Computed values

Formula  Space group  System  lab value  Functional  Remark  Result
O4TaTi  Pc  -  -  r2SCAN+U  -  enthalpy of formation -3.23 eV/atom
TmInF6  P-6  -  -  r2SCAN meta-GGA  -  atomic volume 12.2 Å³ per atom
Co2(OH)F3  P-3m1  -  -  r2SCAN+rVV10  -  calculated E_g 1.67 eV
ordered LiI0.5Br0.5  Pmc2_1  -  -  r2SCAN+rVV10  -  calculated E_g 4.92 eV
Au2CuLaSi  I4mm  -  -  r2SCAN meta-GGA  -  density ρ 10.59 g/cm³; cohesive energy of the solid 4.44 eV/atom; density of states at the Fermi level 0.527 per eV per atom
ErRhSn  P-62m  -  -  GGA-PBE  4f moments left out  net spin moment 0.00 μB per atom
As2BaMn  Imm2  -  -  HSE06 hybrid DFT  -  bandgap calculated with the HSE06 hybrid functional 0.35 eV
B2O13Si5  P-6  -  -  HSE06 hybrid DFT  -  calculated E_g 7.53 eV
ordered SbSe0.5S0.5  P3m1  -  -  r2SCAN+rVV10  -  atomic volume 26.9 Å³ per atom
K2Ag2GeS4  I222  -  -  HSE06 hybrid DFT  -  net spin moment 0.00 μB per atom
CuS2Sc  P-3m1  -  -  r2SCAN meta-GGA  -  density ρ 4.27 g/cm³; decomposition energy (negative if stable) 95 meV per atom; cohesive energy of the solid 4.86 eV/atom
GeMoN2S  P3m1  -  -  r2SCAN+rVV10  -  net spin moment 0.00 μB per atom
GaH2Rb  Cmcm  -  -  an optimally tuned hybrid (PBE-based, with a spin-orbit correction)  -  calculated E_g^dir − E_g (optimally tuned hybrid) 0.04 eV
F4Mn  Fdd2  -  -  a test of r2SCAN+rVV10's magnetic order (no splitting calculated)  -  mean AM spin splitting at the HSE06 level 0.000 eV
Zr7Zn2Te2  C2/m  -  -  r2SCAN meta-GGA  -  bulk modulus B 111 GPa
GaNbO4  C2/m  -  GaNbO4 (C2): volume = 12.59 Å³/atom (diffraction)  r2SCAN meta-GGA  -  atomic volume 12.4 Å³ per atom
BHS  P2_13  start: r²SCAN  -  GW (G0W0 from r2SCAN)  -  calculated E_g 5.27 eV
Na2O4RbV  I-42m  -  -  r2SCAN meta-GGA  -  net spin moment 0.00 μB per atom
CdGeO3  I-4  -  CdGeO3 (diopside type, C2/c): density = 5.7 g/cm³ (direct density measurement)  r2SCAN meta-GGA  -  density ρ 4.04 g/cm³; decomposition energy (negative if stable) 95 meV per atom; cohesive energy of the solid 4.25 eV/atom
TlCdBr3  Cmcm  -  -  r2SCAN+rVV10  -  enthalpy of formation -1.02 eV/atom
Lu2(CN2)3  P6/mmm  -  -  GGA-PBE  -  density ρ 4.14 g/cm³; cohesive energy of the solid 6.52 eV/atom
Pd3Rb2S4  Fmmm  -  -  r2SCAN+rVV10  -  calculated E_g 1.29 eV
As2BaLi2Zn  C2/m  no spin  -  GGA-PBE  -  enthalpy of formation -0.79 eV/atom
ClI2O6Y  P-6m2  -  -  r2SCANh  -  atomic volume 32.1 Å³ per atom
CdCl4Pb  I4_1/amd  -  -  a fit to the RPA's screening (on r2SCAN's bands)  -  screening parameter μ 1.26 Å⁻¹
CsHoS2  R-3m  -  -  r2SCAN+rVV10  4f levels left out  calculated E_g 2.40 eV
Ba2O6PaSc  Fm-3m  -  -  r2SCAN meta-GGA  -  enthalpy of formation -3.66 eV/atom
BaNa4P2  R-3m  -  -  the RPA on formation and cohesion (on PBEsol's orbitals)  -  cohesive energy in the random-phase approximation 2.43 eV/atom; formation energy from exact exchange plus RPA correlation (EXX+RPA) -0.64 eV/atom
C14 CeOs2  -  -  band gap = 0 eV (C14 (MgZn2 type), a metal, no gap)  GGA-PBE  -  calculated E_g 0.00 eV
Co2CsO8P2  I222  -  -  r2SCAN meta-GGA  -  maximum local magnetic moment 2.66 Bohr magnetons; magnetization 0.00 T; energy by which FM order is favored over the best competing order -20 meV per magnetic atom
V2SbI  P-6m2  -  -  r2SCAN meta-GGA  -  enthalpy of formation -0.24 eV/atom
Li4S5Sb2  C2/m  -  -  HSE06 hybrid DFT  -  calculated minimum vertical gap between the valence and conduction bands 0.72 eV